AsAlO3 (space group No. 160)
functional: MACE-MPA-0 (machine-learned potential)
mean atomic volume: 12.0 Å³ per atom

rock-salt ZrN (space group Fm-3m)
functional: r²SCAN
mean atomic volume: 12.1 Å³ per atom
observed: volume = 11.99 Å³/atom (diffraction)

ordered Cd0.5Zn0.5Te (space group No. 156)
functional: PET-OMAD-S (machine-learned potential)
mean atomic volume: 31.1 Å³ per atom

TeSe (space group No. 123)
functional: PET-OMat-S (machine-learned potential)
mean atomic volume: 27.8 Å³ per atom

TaP (space group No. 187)
functional: PET-OMAD-S (machine-learned potential)
mean atomic volume: 15.5 Å³ per atom

YAlInN3 (space group No. 156)
functional: PBEsol
mean atomic volume: 11.7 Å³ per atom

wurtzite ZnSe
functional: Stillinger-Weber (force field)
mean atomic volume: 22.8 Å³ per atom
observed: volume = 22.39 Å³/atom (diffraction)

TiRuRhAl (space group No. 99)
functional: r²SCAN
mean atomic volume: 13.9 Å³ per atom